| compound | symmetry | case | method | volume [Å³/atom] | experiment |
|---|---|---|---|---|---|
| Ga6 In1 N7 | R3m, #160 | - | r2SCAN | 11.9 | - |
| Ca1 Y1 Zn4 | Immm, #71 | - | vdW-DF3-opt2 | 20.0 | - |
| B2 S3 | Cmc21, #36 | +1% uniaxial deformation along [100] | LDA | 13.7 | unstrained B2 S3 (P21/c): volume 20.04 Å³/atom (diffraction) |
| Hf1 Nb1 Pd1 Ti1 | Cmm2, #35 | - | optPBE-vdW | 17.9 | - |
| PbHg5Se2Te4 | Cm | at 2 GPa | HISS | 32.8 | - |
| MgSiAs2 | Pna21 | - | PBEsol | 23.4 | - |
| Hf3 N2 | R3m, #160 | - | PET-MAD-S 1.6 (machine-learned potential) | 13.8 | - |
| Cu1 Si1 | Immm, #71 | P = 10 GPa | HSE06 | 13.1 | - |
| As2 B1 Ga3 Sb2 | Pmm2, #25 | - | PET-OMAD-S (machine-learned potential) | 22.8 | - |
| Cd2 Hg3 S3 Se2 | Imm2, #44 | - | r²SCAN+D3(BJ) | 26.7 | - |
| Ba1 Cu2 Mg2 | I4/mmm, #139 | +0.75% uniaxial deformation along [001] | LDA | 21.8 | - |
| Ag3 As1 Se4 | P-43m, #215 | - | OFR2 | 25.5 | - |
| C1 Hf2 N2 Zr1 | P3m1, #156 | -1.5% uniaxial deformation along [11-20] | r2SCAN | 12.0 | - |
| Cl4 Zr1 | I-42m, #121 | - | SevenNet-l3i5+D3(BJ) (machine-learned potential) | 32.4 | Cl4 Zr1 (P2/c): volume 27.82 Å³/atom (diffraction) |
| Ag1 Lu1 S3 Sr1 | Cmcm, #63 | - | PBEsol | 21.5 | - |
| Sc2SiGeSe6 | R3 | - | r²SCAN+D3(BJ) | 24.5 | - |
| K3 Nb1 O9 Ta2 | P-3m1, #164 | - | r²SCAN+D3(BJ)-ATM | 12.7 | - |
| Mo2 Se2 Te4 W1 | P3m1, #156 | (0001) plane strained biaxially by +2% | LDA | 23.8 | - |
| Ba2 S3 Sr1 | P-3m1, #164 | - | PET-MAD-S 1.6+D3(BJ) (machine-learned potential) | 30.7 | - |
| Hg5S3SeTe | R3m | - | Stillinger-Weber (force field) | 27.2 | - |
| Ti2CuAl3 | Pm | - | BEEF-vdW | 15.6 | - |
| Ag1 Ba2 Cd2 Cu1 S5 | Cm, #8 | (001) plane strained biaxially by +1.5% | HSE06 | 24.4 | - |
| H1 Rb1 | P63/mmc, #194 | - | PBEsol | 25.5 | H1 Rb1 (Fm-3m): volume 27.35 Å³/atom (298 K, diffraction) |
| ZrNb2Si6 | C222 | - | r²SCAN+rVV10 | 15.1 | - |
| CuPt-ordered GaAlAs2 | R3m | +0.75% biaxial strain in the (0001) plane | r2SCAN | 23.1 | - |
| Cs2Al2As2S | C2/m | at 4 GPa | rMS-RPBEl | 27.6 | - |
| ordered Mg0.6Zn0.4Se | I-4m2, #119 | - | vdW-DF-cx | 24.9 | - |
| F1 I2 La1 | P63/mmc, #194 | - | LDA | 29.0 | - |
| Cd1 Mg1 O3 Zn1 | P21/m, #11 | - | LDA | 10.5 | - |
| Ag4SiGeS6 | Cm | - | PBEsol | 21.0 | - |
| Rh1 V7 | Im-3m, #229 | - | r2SCAN | 13.2 | - |
| Li2TlGaTe4 | I-4 | +2% uniaxial strain along [001] | PBEsol+D3(BJ) | 29.9 | - |